{"formula": "HfZrMo4N6", "sg": "C2/m, #12", "xc": "DFT-LDA", "near-Fermi-level density of states (DOS, window half-width ≈ 0.4 eV) [states/eV per atom]": 0.498}
{"formula": "BaSrHf2S6", "sg": "P-6m2", "case": "on the lattice of BaSrV2S6", "xc": "GGA-PBE", "average nearest-neighbor distance [Å]": 2.659, "mean distance between the hafnium site and the 6 closest atoms [Å]": 2.492}
{"formula": "BiSc2F9", "sg": "Cmmm, #65", "xc": "HSE03", "calculated E_g^dir [eV]": 6.057}
{"formula": "CdSnSSe", "sg": "Amm2, #38", "case": "at 6 GPa", "xc": "vdW-DF", "near-Fermi-level density of states (DOS, window half-width ≈ 0.2 eV) [states/eV per atom]": 0.173, "⟨v_F⟩ [10⁵ m/s]": 4.240}
{"formula": "ScAl5N6", "sg": "R32, #155", "xc": "PBE0", "calculated E_g [eV]": 4.72}
{"formula": "HfTiN2Cl2", "sg": "Pmm2, #25", "xc": "DFT-LDA", "calculated E_g^dir [eV]": 0.875}
{"formula": "InGaP2", "sg": "P3m1, #156", "case": "uniaxially strained by -2% along [1-100]", "xc": "GGA-PBEsol", "calculated E_g^dir [eV]": 0.464, "measured": "unstrained Ga0.5In0.5P (alloy, F-43m): band gap = 1.98 eV"}
{"formula": "AlPb2NbO6", "sg": "Pmm2, #25", "xc": "r2SCAN meta-GGA", "directionally averaged hole effective mass (harmonic mean) [m_e]": 0.513}
{"formula": "Hf3Sn", "sg": "Fm-3m, #225", "xc": "GGA-PBE", "volume per atom [Å^3/atom]": 21.9}
{"formula": "Fe5Ni", "sg": "Cmmm", "case": "+0.75% biaxial strain in the (001) plane", "xc": "GGA-PBE", "volume per atom [Å^3/atom]": 11.9}
{"formula": "VNi4Si10", "sg": "R-3m, #166", "xc": "GGA-PBEsol", "calculated E_g [eV]": 0.00}
{"formula": "LaMnSbO", "sg": "P4/nmm, #129", "xc": "GGA-PBE", "remark": "not the ground state", "near-Fermi-level density of states (DOS, window half-width ≈ 0.2 eV) [states/eV per atom]": 0.640, "spin polarization near the Fermi level [%]": -9.23, "maximum atom-resolved spin moment [Bohr magnetons]": 3.440, "measured": "ordered moment = 3.45 μB (for Mn, 1.5 K, neutron powder diffraction)"}
{"formula": "B3PSb2", "sg": "P3m1, #156", "case": "biaxial ε_∥ = +1%, (0001) plane", "xc": "HSE06+D3(BJ)", "calculated E_g [eV]": 1.11}
{"formula": "Pd2Au7Sn3", "sg": "P3m1, #156", "xc": "GGA-PBEsol", "near-Fermi-level density of states (DOS, window half-width ≈ 0.4 eV) [states/eV per atom]": 0.314}
{"formula": "Cd3HgS3Se", "sg": "P3m1, #156", "xc": "PET-OMat-S (machine-learned potential)", "bulk elastic modulus [GPa]": 50}
{"formula": "NiCoO2", "sg": "R-3m, #166", "case": "biaxial ε_∥ = +2.25%, (0001) plane", "xc": "GGA-PBEsol", "volume per atom [Å^3/atom]": 9.6}
{"formula": "SnReS4", "sg": "P3m1, #156", "xc": "GGA-PBE", "near-Fermi-level density of states (DOS, window half-width ≈ 0.2 eV) [states/eV per atom]": 0.414, "spin polarization near the Fermi level [%]": 76.91, "maximum atom-resolved spin moment [Bohr magnetons]": 0.857}
{"formula": "GaBNSb", "sg": "Pmm2, #25", "case": "at 3 GPa", "xc": "revPBE", "remark": "doubtful", "⟨v_F⟩ [10⁵ m/s]": 7.863}
{"formula": "CsNbO3 (cesium niobate)", "sg": "Amm2, #38", "xc": "PBE0@PBE", "calculated E_g^dir [eV]": 6.793}
{"formula": "AlBNAs", "sg": "P-6m2, #187", "case": "biaxial ε_∥ = -0.5%, (0001) plane", "xc": "PBE+D3", "remark": "doubtful", "directionally averaged hole effective mass (harmonic mean) [m_e]": 0.219}
{"formula": "ScP2S4I", "sg": "P4/mmm, #123", "xc": "DFT-LDA", "calculated E_g [eV]": 0.00}
{"formula": "TiTaAl6", "sg": "P4/mmm", "case": "-0.5% biaxial strain in the (001) plane", "xc": "EAM (force field)", "volume per atom [Å^3/atom]": 16.8}
{"formula": "LiCo3C", "sg": "Pm-3m, #221", "xc": "LAK", "remark": "doubtful", "volume per atom [Å^3/atom]": 11.4}
{"formula": "SiGe", "sg": "R3m", "case": "+1% biaxial strain in the (0001) plane", "xc": "Tersoff (force field)", "remark": "without LO-TO splitting", "highest phonon wavenumber at q = 0 (without LO–TO splitting) [cm⁻¹]": 480, "measured": "Si0.5Ge0.5 (diamond-type random alloy, Fd-3m): highest zone-centre phonon = 490 cm⁻¹ (film, 300 K, Raman scattering)"}